Simulation summary

compound & symmetry & system & theory & remark & result & experimental value \\
\hline
SrPdAuAs$_2$ & - & thin (100)-oriented layer, ~9 Å thick, indexed on the ordered crystal's axes, outermost Au replaced by Cd & DFT-HSE06 & doubtful & WF 3.78 eV & - \\
Ag$_2$CuSnS$_4$ & I$\bar{4}$ & Al substituting for Sn, 1 out of 4 & DFT-HSE06 & - & electronic density of states near the Fermi level (within about 0.4 eV) 0.513 states/eV per atom & - \\
Hf$_2$Zr$_4$Pt$_3$AuNi$_2$Al$_6$ & Cm & - & SevenNet-l3i5 (machine-learned potential) & - & shear modulus (VRH average) 20.80 GPa; modulus of elasticity (Hill average) 59.38 GPa; highest Γ-point phonon frequency of the simulation cell 303.2 cm-1; Hill-averaged Poisson ratio 0.428; longitudinal acoustic velocity (polycrystalline average) 4.181 km/s; speed of sound (shear waves, polycrystal) 1.487 km/s & - \\
Sb$_6$STe$_8$ & - & neutral S on the Sb site (site 3 of 3) in a sheet, 30-atom host supercell & DFT-r2SCAN & - & separation of the outermost nuclei along the surface normal 7.565 Å; average outward relaxation of the first-neighbor shell around the defect 0.079 Å; maximum host-atom displacement 0.318 Å & - \\
Rb$_2$Pt$_3$Se$_4$ & Fmmm & - & SevenNet-0 (machine-learned potential) & - & ΔE$_f$ -0.70 eV per atom & - \\
TiRh$_4$Al$_5$ & P4/mmm & (1 1 0) slab, slab thickness = 8.3 Å & DFT-r2SCAN & - & electronic density of states near the Fermi level (within about 0.2 eV) 0.497 states/eV per atom & - \\
RuPdP & F$\bar{4}$3m & - & DFT-HSE06 & doubtful: it includes the strain energy of another functional's geometry & ΔE$_f$ -0.62 eV per atom & - \\
Pd$_2$Au$_2$Al & I4/mmm & - & DFT-r2SCAN & - & cell length a 2.930 Å; c-axis lattice parameter 18.18 Å; mass density 13.49 g/cm³; mean nearest-neighbour distance 2.694 Å; minimum interatomic distance 2.567 Å & - \\
Co2Ge & - & (100) film, about 7 Å thick, with Ni for the outermost Co & DFT-PBEsol & - & mean nearest-neighbour distance 2.324 Å; separation of the outermost nuclei along the surface normal 6.520 Å; nearest-neighbour distance from a substitution site to the rest of the slab 2.327 Å & - \\
Ca2PdAu & P21/m & (010) surface, 8.9 Å film & r²SCAN+SOC & - & WF 3.01 eV & - \\
L12 Pt$_3$Ag & - & Mo substituting for Pt, 1 out of 24 & rev-vdW-DF2 & - & electronic density of states near the Fermi level (within about 0.4 eV) 0.824 states/eV per atom & - \\
Ca2Cu2Ga & C2/c & (100) surface, 13.7 Å film & r²SCAN+D3(BJ) & - & specific surface energy 0.97 J m⁻² & - \\
ThFe$_2$Ge$_2$ & I4/mmm & (1 0 1) slab, slab thickness = 3.8 Å & DFT-PBEsol & - & WF 4.61 eV & - \\
Y$_2$PoTe & P4/mmm & - & rev-vdW-DF2 & - & electronic density of states near the Fermi level (within about 0.4 eV) 0.591 states/eV per atom; mixing enthalpy with respect to Fm$\bar{3}$m YPo and Fm$\bar{3}$m YTe 9.949 meV per atom & - \\
InCuGa$_2$O$_4$ & P$\bar{1}$ & S substituting for O (site 2 of 4), 1 out of 16 & DFT-HSE06 & - & electronic density of states near the Fermi level (within about 0.4 eV) 0.034 states/eV per atom & - \\
DyTi2InGa3 & Fmm2 & - & PET-OMat-S (machine-learned potential) & - & bulk modulus B$_0$ 86 GPa & - \\
NbMo$_2$S$_5$Se & Cm & 2D sheet, 1-layer & DFT (LDA) & - & electronic density of states near the Fermi level (within about 0.2 eV) 0.340 states/eV per atom & - \\
Pd$_3$Au$_5$ & Cmmm & - & DFT-HSE06 & - & computed band gap 0.00 eV & - \\
Lu$_4$Te$_3$S$_2$O$_2$ & C2 & - & DFT-PBEsol & doubtful & electron band mass 0.19 m_e & - \\
AgTl$_2$CrCl$_6$ & C2/m & - & DFT-PBEsol & - & lowest ω$_{opt}$(Γ) (< 0 if imaginary) 22.11 cm-1 & - \\
Sn2GeSeTe2 & P3m1 & neutral Se vacancy (next to 3 Ge and 3 Sn), 48-atom cell, from the pure elements & DFT-r2SCAN & - & energy of formation 2.59 eV & - \\
2H-carborundum & - & Ge substituting for Si, 1 out of 24 & MGGAC & - & photon energy at which the absorption coefficient reaches 10 μm⁻¹ 5.729 eV; optical reflectivity at a wavelength of 589 nm 18.57 %; refractive index at 589 nm 2.514; k at 589 nm 0.000; refractive index at 193 nm 3.757; k at 193 nm 0.618 & - \\
Mn$_2$Fe$_4$Ni & R$\bar{3}$m & (11$\bar{2}$0) slab, slab thickness = 6.0 Å & DFT-PBEsol & doubtful & WF 4.28 eV & - \\
KAgCdS$_2$ & P2/c & neutral vacancy on the K sublattice, supercell size: 30 atoms, reference: pure elements & DFT-PBEsol & - & energy of formation 3.37 eV & - \\
K5LiAs2 & R-3m & - & DFT-HSE06 & - & computed band gap 1.04 eV & - \\
YCu$_3$Al$_2$ & Cmcm & Lu substituting for Y, 1 out of 4 & DFT-HSE06 & - & electronic density of states near the Fermi level (within about 0.4 eV) 0.330 states/eV per atom & - \\
LiSc$_2$NbO$_6$ & R3 & W substituting for Nb, 1 out of 4 & BEEF-vdW & - & computed largest gap near E$_F$ 3.302 eV; computed energy of the lowest unoccupied state relative to the highest occupied state 0.275 eV & - \\
KSnF3 & R-3 & - & DFT-r2SCAN & - & average volume per atom 19.3 A^3/atom & KSnF3 (P-1): volume = 19.00 Å³/atom (293 K, diffraction) \\
ScNiP & Pnma & (001) surface, 7.0 Å film & WC & - & computed band gap 0.00 eV & - \\
HfZrPtS$_6$ & P3m1 & neutral vacancy on the S sublattice (site 3 of 6), supercell size: 36 atoms, reference: pure elements & r²SCAN+D3(BJ) & - & energy of formation 4.12 eV & - \\
InSb$_3$S$_2$Te$_4$ & P1 & 2D sheet, 1-layer & r²SCAN+D3(BJ) & - & ΔE$_f$ -0.18 eV per atom & - \\
Tl$_3$CO$_3$F & P6$_3$/m & Si substituting for C, 1 out of 4 & r²SCANh & - & computed largest gap near E$_F$ 3.457 eV; computed energy of the lowest unoccupied state relative to the highest occupied state 3.457 eV & - \\